First-principles data

| formula | space group | functional | remark | result | expt. |
|---|---|---|---|---|---|
| MnNbO3F | P21/m, #11 | HSE06 hybrid DFT | - | calculated smallest direct band-gap energy E_g,dir 3.81 eV | - |
| CsCuNpTe3 | Cmcm, #63 | HSE06 hybrid DFT | - | calculated smallest direct band-gap energy E_g,dir 1.47 eV | - |
| FeV2Se4 | Cm | r2SCAN meta-GGA | - | calculated smallest direct band-gap energy E_g,dir 0.26 eV | - |
| BaCdS2 | Pnma, #62 | HSE06 hybrid DFT | - | calculated smallest direct band-gap energy E_g,dir 2.65 eV; calculated band gap including spin-orbit coupling 2.65 eV | - |
| TlCu2OsCl8 | P-1, #2 | HSE06 hybrid DFT | - | calculated smallest direct band-gap energy E_g,dir 0.67 eV | - |
| KAmHfZrO6 | Cm, #8 | HSE06 hybrid DFT | - | calculated smallest direct band-gap energy E_g,dir 3.26 eV | - |
| KFeInF6 | C2/c, #15 | HSE06 hybrid DFT | - | calculated smallest direct band-gap energy E_g,dir 2.93 eV | - |
| KYMgCl6 | P-31c, #163 | HSE06 hybrid DFT | - | calculated smallest direct band-gap energy E_g,dir 6.70 eV; calculated band gap including spin-orbit coupling 6.65 eV | - |
| Ba2SrCr2O6 | I4/mmm, #139 | HSE06 hybrid DFT | - | calculated smallest direct band-gap energy E_g,dir 2.00 eV | - |
| Na2TbTmSe4 | P2/m, #10 | r2SCAN+rVV10 | 4f levels left out | calculated smallest direct band-gap energy E_g,dir 2.18 eV | - |
| InAlTe2 | I-42d | HSE06 hybrid DFT | - | calculated smallest direct band-gap energy E_g,dir 1.94 eV; calculated band gap including spin-orbit coupling 1.54 eV; calculated lowest direct energy gap with spin–orbit effects 1.83 eV | - |
| C6H2N3O7Tl | P21/c, #14 | HSE06 hybrid DFT | - | calculated smallest direct band-gap energy E_g,dir 2.84 eV; calculated band gap including spin-orbit coupling 2.77 eV; calculated lowest direct energy gap with spin–orbit effects 2.83 eV | - |
| C13H24OS2 | P21, #4 | r2SCAN+rVV10 | - | calculated smallest direct band-gap energy E_g,dir 4.76 eV | - |
| GaSe2 | P-1, #2 | r2SCAN+rVV10 | - | calculated smallest direct band-gap energy E_g,dir 0.91 eV | - |
| SrSF | Cmce, #64 | HSE06 hybrid DFT | - | calculated smallest direct band-gap energy E_g,dir 3.38 eV; calculated band gap including spin-orbit coupling 2.72 eV | - |
| C8H5NO4 | Pna21, #33 | HSE06 hybrid DFT | - | calculated smallest direct band-gap energy E_g,dir 3.95 eV; calculated band gap including spin-orbit coupling 3.89 eV | - |
| BaLa2In2S7 | Pbam, #55 | HSE06 hybrid DFT | - | calculated smallest direct band-gap energy E_g,dir 2.24 eV; calculated band gap including spin-orbit coupling 2.23 eV | - |
| La8Ga2Ti2O19 | Pm | HSE06 hybrid DFT | - | calculated smallest direct band-gap energy E_g,dir 4.19 eV; calculated band gap including spin-orbit coupling 3.95 eV | - |
| KSnSb | P63mc | HSE06 hybrid DFT | - | calculated smallest direct band-gap energy E_g,dir 0.78 eV; calculated band gap including spin-orbit coupling 0.64 eV; calculated lowest direct energy gap with spin–orbit effects 0.68 eV | optical gap 0.54 eV (from a Tauc plot for an indirect gap, at an unstated temperature, by diffuse reflectance) |
| AuSbSe3 | C2/m | HSE06 hybrid DFT | - | calculated smallest direct band-gap energy E_g,dir 0.77 eV; calculated band gap including spin-orbit coupling 0.51 eV; calculated lowest direct energy gap with spin–orbit effects 0.78 eV | - |
| Ag3(AsF6)Cl2 | C2/m, #12 | HSE06 hybrid DFT | - | calculated smallest direct band-gap energy E_g,dir 3.32 eV; calculated band gap including spin-orbit coupling 3.25 eV | - |
| BaAgCrTe3 | P21/m | HSE06 hybrid DFT | - | calculated smallest direct band-gap energy E_g,dir 0.61 eV | - |
| Tl2MoCl2F4 | C2/m, #12 | HSE06 hybrid DFT | - | calculated smallest direct band-gap energy E_g,dir 2.55 eV | - |
| Pb2ZrF8 | Pnma, #62 | r2SCAN meta-GGA | - | calculated smallest direct band-gap energy E_g,dir 6.06 eV; calculated band gap including spin-orbit coupling 5.40 eV | - |
| Cs2BaSrBr6 | P21/c, #14 | r2SCAN+rVV10 | - | calculated smallest direct band-gap energy E_g,dir 5.26 eV | - |
| RbPt3AlO8 | Cm, #8 | HSE06 hybrid DFT | - | calculated smallest direct band-gap energy E_g,dir 3.00 eV; calculated band gap including spin-orbit coupling 2.91 eV; calculated lowest direct energy gap with spin–orbit effects 3.05 eV | - |
| Cs2NiAs2 | Cmcm, #63 | HSE06 hybrid DFT | - | calculated smallest direct band-gap energy E_g,dir 1.76 eV; calculated band gap including spin-orbit coupling 1.54 eV | - |
| C12H18Cl2N2O2 | P-1, #2 | r2SCAN+rVV10 | - | calculated smallest direct band-gap energy E_g,dir 3.06 eV | - |
| BiCoSnO5 | C2/c, #15 | r2SCAN+U | - | calculated smallest direct band-gap energy E_g,dir 1.51 eV; calculated band gap including spin-orbit coupling 1.43 eV | - |
| Ba6N3H2I | P-3m1, #164 | HSE06 hybrid DFT | - | calculated smallest direct band-gap energy E_g,dir 1.96 eV; calculated band gap including spin-orbit coupling 1.95 eV; calculated lowest direct energy gap with spin–orbit effects 1.95 eV | - |
| K5AuO2Br2 | Pbam, #55 | HSE06 hybrid DFT | - | calculated smallest direct band-gap energy E_g,dir 3.43 eV; calculated band gap including spin-orbit coupling 3.35 eV; calculated lowest direct energy gap with spin–orbit effects 3.38 eV | - |
| TlLaBr4 | C2/c, #15 | HSE06 hybrid DFT | - | calculated smallest direct band-gap energy E_g,dir 4.72 eV; calculated band gap including spin-orbit coupling 4.59 eV; calculated lowest direct energy gap with spin–orbit effects 4.64 eV | - |